PBE gives a zinc blende ZnSe(110) slab (t_film = 8.0 Å) an ionization potential (IP) of 5.68 eV. As measured, the (110) surface of ZnSe (F-43m) has an ionisation energy of 6.82 eV ((110) face).

LDA gives TaMoN [P4/nmm, No. 129] an electronic DOS in a window of about ±0.2 eV centered on the Fermi energy of 0.269 states/eV per atom.